Simulation summary

At the SevenNet-l3i5 (machine-learned potential) level, TaCoNi2 in P4/mmm shows a stiffness matrix element C44 of 71.66 GPa, a polycrystalline Poisson's ratio ν (Hill average) of 0.378, an isotropic aggregate V_P of 5.256 km/s, an aggregate shear-wave velocity V_S of 2.326 km/s and a Debye temperature from elastic constants of 338.3 K. At the r2SCAN level, Cd2Hg2SeTe3 in P3m1 shows a stiffness matrix element C44 of 11.17 GPa, a polycrystalline Poisson's ratio ν (Hill average) of 0.359, an isotropic aggregate V_P of 2.981 km/s, an aggregate shear-wave velocity V_S of 1.397 km/s and a Debye temperature from elastic constants of 144.6 K. At the SevenNet-0 (machine-learned potential) level, Zr5Ta in P-62m shows a stiffness matrix element C44 of 14.41 GPa, a polycrystalline Poisson's ratio ν (Hill average) of 0.457, an isotropic aggregate V_P of 3.855 km/s, an aggregate shear-wave velocity V_S of 1.089 km/s and a Debye temperature from elastic constants of 131.0 K. According to PET-OMat-S (machine-learned potential), Fe3Al2Ge in P-3m1 has a stiffness matrix element C44 of 77.62 GPa, a polycrystalline Poisson's ratio ν (Hill average) of 0.278, an isotropic aggregate V_P of 6.517 km/s, an aggregate shear-wave velocity V_S of 3.616 km/s and a Debye temperature from elastic constants of 527.1 K. According to PET-OMAD-S (machine-learned potential), SrAg6Si2 in P4/mmm (lattice fixed to that of CaAg6Si2) has a stiffness matrix element C44 of 56.38 GPa, a polycrystalline Poisson's ratio ν (Hill average) of 0.342, an isotropic aggregate V_P of 4.300 km/s, an aggregate shear-wave velocity V_S of 2.106 km/s and a Debye temperature from elastic constants of 270.2 K. According to PET-MAD-S 1.6+D3(BJ) (machine-learned potential), InGa2Al3P6 in R3 (lattice fixed to that of InGa2Al3As6) has a stiffness matrix element C44 of 35.64 GPa, a polycrystalline Poisson's ratio ν (Hill average) of 0.177, an isotropic aggregate V_P of 5.894 km/s, an aggregate shear-wave velocity V_S of 3.694 km/s and a Debye temperature from elastic constants of 423.5 K. According to PBEsol, ScCoCuSn in F-43m has a stiffness matrix element C44 of 74.78 GPa, a polycrystalline Poisson's ratio ν (Hill average) of 0.333, an isotropic aggregate V_P of 5.103 km/s, an aggregate shear-wave velocity V_S of 2.553 km/s and a Debye temperature from elastic constants of 345.7 K. According to PET-OMat-S (machine-learned potential), La5BiSe4 in I4/m has a stiffness matrix element C44 of 12.37 GPa, a polycrystalline Poisson's ratio ν (Hill average) of 0.309, an isotropic aggregate V_P of 3.777 km/s, an aggregate shear-wave velocity V_S of 1.985 km/s and a Debye temperature from elastic constants of 212.3 K. According to MACE-MPA-0 (machine-learned potential), La2PtNi3 in R-3m (on the lattice of Ca2PtNi3) has a stiffness matrix element C44 of 37.12 GPa, a polycrystalline Poisson's ratio ν (Hill average) of 0.376, an isotropic aggregate V_P of 4.362 km/s, an aggregate shear-wave velocity V_S of 1.946 km/s and a Debye temperature from elastic constants of 257.9 K. At the Stillinger-Weber (force field) level, Zn4Hg2S5Se in P3m1 shows a stiffness matrix element C44 of 21.17 GPa, a polycrystalline Poisson's ratio ν (Hill average) of 0.359, an isotropic aggregate V_P of 4.484 km/s, an aggregate shear-wave velocity V_S of 2.103 km/s and a Debye temperature from elastic constants of 252.1 K. According to PET-OMat-S (machine-learned potential), Rh3NiCu2 in P4mm has a stiffness matrix element C44 of 122.4 GPa, a polycrystalline Poisson's ratio ν (Hill average) of 0.303, an isotropic aggregate V_P of 5.390 km/s, an aggregate shear-wave velocity V_S of 2.865 km/s and a Debye temperature from elastic constants of 406.6 K. According to MACE-MPA-0 (machine-learned potential), chalcopyrite BeCN2 in I-42d has a stiffness matrix element C44 of 316.4 GPa, a polycrystalline Poisson's ratio ν (Hill average) of 0.186, an isotropic aggregate V_P of 13.32 km/s, an aggregate shear-wave velocity V_S of 8.273 km/s and a Debye temperature from elastic constants of 1483 K. At the PET-OMAD-S (machine-learned potential) level, SnSi3CGe3 in P3m1 shows a stiffness matrix element C44 of 42.66 GPa, a polycrystalline Poisson's ratio ν (Hill average) of 0.251, a Vickers hardness H_V from an empirical formula of 7.641 GPa, an isotropic aggregate V_P of 5.786 km/s, an aggregate shear-wave velocity V_S of 3.335 km/s and a Debye temperature from elastic constants of 407.9 K. At the r2SCAN level, CuTlSe2 in P-4m2 shows a stiffness matrix element C44 of 27.07 GPa, a polycrystalline Poisson's ratio ν (Hill average) of 0.343, an isotropic aggregate V_P of 3.371 km/s, an aggregate shear-wave velocity V_S of 1.649 km/s and a Debye temperature from elastic constants of 186.7 K. According to optB88-vdW, RbKHgTe in F-43m has a stiffness matrix element C44 of 12.54 GPa, a polycrystalline Poisson's ratio ν (Hill average) of 0.267, an isotropic aggregate V_P of 2.541 km/s, an aggregate shear-wave velocity V_S of 1.433 km/s and a Debye temperature from elastic constants of 142.7 K. According to PET-MAD-S 1.6 (machine-learned potential), Al6P3AsSb2 in P3m1 (lattice fixed to that of Ga6P3AsSb2) has a stiffness matrix element C44 of 34.17 GPa, a polycrystalline Poisson's ratio ν (Hill average) of 0.273, an isotropic aggregate V_P of 5.934 km/s, an aggregate shear-wave velocity V_S of 3.314 km/s and a Debye temperature from elastic constants of 384.1 K. According to SevenNet-l3i5 (machine-learned potential), YZrSbO6 in P312 has a stiffness matrix element C44 of 68.26 GPa, a polycrystalline Poisson's ratio ν (Hill average) of 0.301, an isotropic aggregate V_P of 6.420 km/s, an aggregate shear-wave velocity V_S of 3.428 km/s and a Debye temperature from elastic constants of 475.8 K. At the MACE-MPA-0 (machine-learned potential) level, CaAuAg3 in I4mm (lattice fixed to that of CaAuCd3) shows a stiffness matrix element C44 of 11.58 GPa, a polycrystalline Poisson's ratio ν (Hill average) of 0.330, an isotropic aggregate V_P of 2.352 km/s, an aggregate shear-wave velocity V_S of 1.185 km/s and a Debye temperature from elastic constants of 135.2 K. According to MACE-MPA-0 (machine-learned potential), MgCu2TiO4 in I-4 has a stiffness matrix element C44 of 42.36 GPa, a polycrystalline Poisson's ratio ν (Hill average) of 0.379, an isotropic aggregate V_P of 5.779 km/s, an aggregate shear-wave velocity V_S of 2.548 km/s and a Debye temperature from elastic constants of 368.5 K. At the PBEsol level, Y4CSn2 in I4/mmm shows a stiffness matrix element C44 of 25.50 GPa, a polycrystalline Poisson's ratio ν (Hill average) of 0.254, an isotropic aggregate V_P of 4.788 km/s, an aggregate shear-wave velocity V_S of 2.751 km/s and a Debye temperature from elastic constants of 310.1 K. At the PET-OMat-S (machine-learned potential) level, Nb5W2 in I4/mmm shows a stiffness matrix element C44 of 12.75 GPa, a polycrystalline Poisson's ratio ν (Hill average) of 0.431, an isotropic aggregate V_P of 4.605 km/s, an aggregate shear-wave velocity V_S of 1.601 km/s and a Debye temperature from elastic constants of 208.3 K. At the MACE-MPA-0 (machine-learned potential) level, Hf3PdNi2 in P4/mmm shows a stiffness matrix element C44 of 41.59 GPa, a polycrystalline Poisson's ratio ν (Hill average) of 0.380, an isotropic aggregate V_P of 3.885 km/s, an aggregate shear-wave velocity V_S of 1.708 km/s and a Debye temperature from elastic constants of 223.7 K. According to PET-OMAD-S (machine-learned potential), La2PdCu in P4/mmm has a stiffness matrix element C44 of 10.33 GPa, a polycrystalline Poisson's ratio ν (Hill average) of 0.422, an isotropic aggregate V_P of 3.207 km/s, an aggregate shear-wave velocity V_S of 1.179 km/s and a Debye temperature from elastic constants of 139.4 K. At the PET-MAD-S 1.6 (machine-learned potential) level, Zr5Ga2C3 in R-3m shows a stiffness matrix element C44 of 93.00 GPa, a polycrystalline Poisson's ratio ν (Hill average) of 0.205, an isotropic aggregate V_P of 6.413 km/s, an aggregate shear-wave velocity V_S of 3.908 km/s and a Debye temperature from elastic constants of 507.4 K. According to SevenNet-l3i5 (machine-learned potential), UPS in P4/nmm has a stiffness matrix element C44 of 45.17 GPa, a polycrystalline Poisson's ratio ν (Hill average) of 0.223, an isotropic aggregate V_P of 4.165 km/s, an aggregate shear-wave velocity V_S of 2.487 km/s and a Debye temperature from elastic constants of 308.5 K. As measured, UPS (P4/nmm) has a Debye temperature of 267 K (single crystal, calorimetric, low-temperature heat capacity). According to SevenNet-l3i5 (machine-learned potential), Fe2BC in P-6m2 has a stiffness matrix element C44 of 221.5 GPa, a polycrystalline Poisson's ratio ν (Hill average) of 0.273, an isotropic aggregate V_P of 9.258 km/s, an aggregate shear-wave velocity V_S of 5.174 km/s and a Debye temperature from elastic constants of 853.0 K. According to PBEsol, RbUF6 in R-3 has a stiffness matrix element C44 of 3.86 GPa, a largest atomic spin magnetic moment of 0.838 μ_B, a polycrystalline Poisson's ratio ν (Hill average) of 0.250, an isotropic aggregate V_P of 1.966 km/s, an aggregate shear-wave velocity V_S of 1.136 km/s and a Debye temperature from elastic constants of 143.2 K. According to r2SCAN, NbTaCo3Ir in R3m (remark: doubtful) has a stiffness matrix element C44 of 112.5 GPa, a polycrystalline Poisson's ratio ν (Hill average) of 0.304, an isotropic aggregate V_P of 5.330 km/s, an aggregate shear-wave velocity V_S of 2.830 km/s and a Debye temperature from elastic constants of 393.3 K. At the SevenNet-0 (machine-learned potential) level, CoPtRu2Al4 in P4mm shows a stiffness matrix element C44 of 62.09 GPa, a polycrystalline Poisson's ratio ν (Hill average) of 0.370, an isotropic aggregate V_P of 5.554 km/s, an aggregate shear-wave velocity V_S of 2.522 km/s and a Debye temperature from elastic constants of 357.4 K. At the PET-OMAD-S (machine-learned potential) level, Ta2SiC in P63/mmc shows a stiffness matrix element C44 of 187.2 GPa, a polycrystalline Poisson's ratio ν (Hill average) of 0.290, an isotropic aggregate V_P of 5.339 km/s, an aggregate shear-wave velocity V_S of 2.903 km/s and a Debye temperature from elastic constants of 404.4 K. At the MACE-MPA-0 (machine-learned potential) level, Ru8Ga in I4/mmm shows a stiffness matrix element C44 of 176.2 GPa, a polycrystalline Poisson's ratio ν (Hill average) of 0.266, an isotropic aggregate V_P of 6.122 km/s, an aggregate shear-wave velocity V_S of 3.456 km/s and a Debye temperature from elastic constants of 473.2 K. At the MACE-MPA-0 (machine-learned potential) level, Ir4HgIn3 in P4/mmm (remark: doubtful: it relaxed to a cell whose proportions differ from the given one's by over 8%) shows a stiffness matrix element C44 of 78.90 GPa, a polycrystalline Poisson's ratio ν (Hill average) of 0.384, an isotropic aggregate V_P of 3.928 km/s, an aggregate shear-wave velocity V_S of 1.705 km/s and a Debye temperature from elastic constants of 222.2 K.